Simulation summary

Q: What does LAK give for Ag1 Pt2 Ti1 [P4/mmm]?
A: The formation energy from the elements is -0.47 eV per atom.

Task: estimate the rev-vdW-DF2 result for N2 Nb1 Ti1 [P4/mmm] (on the lattice of HfTiN2).
Answer: bulk elastic modulus 254 GPa

Q: What does PW91 give for a freestanding sheet of S1 Se3 W2 (+1% biaxial strain in its plane)?
A: The CBM effective mass is 0.34 m₀.

Q: What does LDA give for C6 Cu1 [P6/mmm]?
A: The DOS within ~0.2 eV of E_F is 0.260 states/eV per atom.

Q: What does mBJ give for Mg2CdZnO4 [P4/mmm]?
A: The CBM effective mass is 0.32 m₀.

Q: What does MS2 give for Hf1 O6 Sn1 Sr2 [C2/m]?
A: The formation energy from the elements is -3.03 eV per atom.

Task: estimate the GGA-PBE result for HZO [P4̄m2] (-1% uniaxial strain along [001]).
Answer: cell length a 3.612 Å, c 5.194 Å, mass density 8.178 g cm⁻³, average nearest-neighbour interatomic distance 2.081 Å, shortest Zr–neighbor distance in the first coordination shell 2.081 Å and maximum first-shell bond length around zirconium 2.081 Å

Q: What does LDA give for zincblende silicon carbide?
A: The cell length a is 4.328 Å, the mass density is 3.285 g cm⁻³, the average nearest-neighbour interatomic distance is 1.874 Å, the shortest Si–neighbor distance in the first coordination shell is 1.874 Å and the maximum first-shell bond length around silicon is 1.874 Å.
In the lab, SiC (F-43m) shows a = 4.358 Å (β) and a density of 3.17 g/cm³ (β, fcc).

Task: estimate the HSE06@PBE result for Cd1 O2 Sn1 [P4mm] (on the lattice of SnZnO2).
Answer: calculated min. direct gap 1.538 eV

Q: What does GGA-PBEsol give for Br4 O1 Rb6 [R3̄c]?
A: The atomic volume is 36.2 A^3/atom.
Experimentally, it has a volume of 36.95 Å³/atom (diffraction).

Q: What does LDA give for NaLiBi2O6 [R3]?
A: The CBM effective mass is 0.47 m₀.

Task: estimate the optB86b-vdW result for Al3 O6 Sc1 [Cm] (on the lattice of ScGa3O6).
Answer: orientationally averaged effective hole mass (harmonic average) 1.342 m₀

Task: estimate the GGA-PBE result for Ge3 Si7 [Cm] (remark: doubtful).
Answer: CBM effective mass 0.26 m₀

Q: What does HSE give for PZT 50/50 [P4/mmm] (started as P4/mmm)?
A: The calculated min. direct gap is 2.887 eV.

Q: What does GGA-PBE give for Ge2 Li2 Mg1 Pb1 [R3m]?
A: The formation energy from the elements is -0.17 eV per atom.

Task: estimate the GGA-PBEsol result for TaSbV2O10 [P4] (+0.8% biaxial strain in the (001) plane).
Answer: cell length a 6.787 Å, c 3.910 Å, mass density 5.206 g cm⁻³, average nearest-neighbour interatomic distance 1.765 Å, shortest O–neighbor distance in the first coordination shell 1.709 Å and maximum first-shell bond length around oxygen 2.061 Å